Calculated properties

DFT-r2SCAN run on hexagonal Ti20Ga9Sn6 [P6_3/mcm] finished: shear elastic modulus = 83 GPa, tensile modulus = 202 GPa
DFT-HSE06 run on orthorhombic Sr2Ce2O5 [Pbam] finished: calculated lowest direct bandgap = 2.19 eV
DFT-r2SCAN run on hexagonal Tl2Ni3Fe3Te6 [P-6] finished: magnetic moment per atom = 0.0 Bohr magnetons per atom
DFT-r2SCAN run on orthorhombic MgAlVO4 [Imma] finished: magnetic moment per atom = 0.0 Bohr magnetons per atom
r²SCANh run on Ca16La7BeSb8O48 [P1] finished: formation energy = -2.8 eV atom⁻¹
r²SCAN+rVV10 run on tetragonal CuHgBeGaTe4 [I-4] finished: calculated E_gap = 0.6 eV
DFT-r2SCAN run on monoclinic Li2ScHfN3 [P2/m] finished: formation energy = -1.6 eV atom⁻¹
DFT-r2SCAN run on trigonal V3Mo2Re4N8 [P31m] finished: volume per atom = 10 Å3/atom
vdW-DF-cx run on orthorhombic SiTe [Cmc2_1] finished: formation energy = 0.0 eV atom⁻¹
r²SCAN+rVV10 run on cubic K4SnS4 [P-43n] finished: formation energy = -1.2 eV atom⁻¹
r²SCAN+rVV10 run on Y2C3Te [C2/m] finished: volume per atom = 19 Å3/atom
DFT-r2SCAN run on orthorhombic Pd2AlO6 [Pbcn] finished: volume per atom = 10 Å3/atom
DFT-r2SCAN run on tetragonal ZrTaC2 [I4_1/amd] finished: magnetic moment per atom = 0.0 Bohr magnetons per atom
DFT-r2SCAN run on triclinic Ti8Nb3SbO26 [P1] finished: magnetic moment per atom = 0.0 Bohr magnetons per atom
r²SCAN+U+rVV10 run on CoO [P4/nmm] finished: volume per atom = 11 Å3/atom; vs experiment: CoO (Fm-3m): volume = 9.71 Å³/atom (diffraction)
DFT-PBEsol run on C14 HfAl2, (11-22)-oriented surface finished: workfunction = 4.2 eV